Au3Tl3P2 [R-3m] / r2SCAN+rVV10 / E_form -0.02 eV atom⁻¹
chalcopyrite copper gallium disulfide, no spin / DFT-r2SCAN / E_form -0.71 eV atom⁻¹
Zr5N4 [I4/m] / DFT-r2SCAN / E_form -1.76 eV atom⁻¹
Sr23ScSn4O32 [Cmmm] / r2SCANh / E_form -2.78 eV atom⁻¹
Ca7Ag16GaTe16 [P-3m1] / HSEsol / E_form -0.74 eV atom⁻¹
In3GaP4 [P-43m] / DFT-HSE06 / E_form -0.36 eV atom⁻¹
BiScTe3 [Pnma] / r2SCAN+rVV10 / E_form -0.82 eV atom⁻¹
copper iodate [P21] / r2SCAN+U / E_form -0.49 eV atom⁻¹ [expt.: Cu(IO3)2 (phase not stated): formation enthalpy = -388 kJ/mol, or -0.447 eV/atom (298.15 K)]
ZrMoGe [Pnma] / r2SCAN+rVV10 / E_form -0.67 eV atom⁻¹
CsCl-type ScPd / DFT-PBEsol / E_form -0.90 eV atom⁻¹ [expt.: formation enthalpy = -179 kJ/mol]
MgTeO4 [P2/c] / DFT-r2SCAN / E_form -1.77 eV atom⁻¹
BaYCuSe3 [Cmcm] / DFT-HSE06 / E_form -1.83 eV atom⁻¹
Al2V4O9 [C2/c] / r2SCAN+U / E_form -2.78 eV atom⁻¹
Ta3C2 [P-3m1] / DFT-r2SCAN / E_form -0.68 eV atom⁻¹
FeV2O6 [C2/m] / r2SCAN+U / E_form -2.19 eV atom⁻¹ [expt.: FeV2O6 (phase not stated): formation enthalpy = -1899 kJ/mol, or -2.187 eV/atom (298 K)]
LaGeI [P-3m1] / r2SCAN+rVV10 / E_form -1.29 eV atom⁻¹